DFT results

| Crystal | Symmetry | Method | Bulk modulus K [GPa] | measured |
|---|---|---|---|---|
| Ir4B5 | #194 | r2SCAN | 280 | Ir4B5 (C2/m): bulk modulus 280 GPa (powder, synchrotron XRD in diamond anvil cell) |
| Hf3Be5Tl | R-3m | r²SCAN+rVV10 | 105 | - |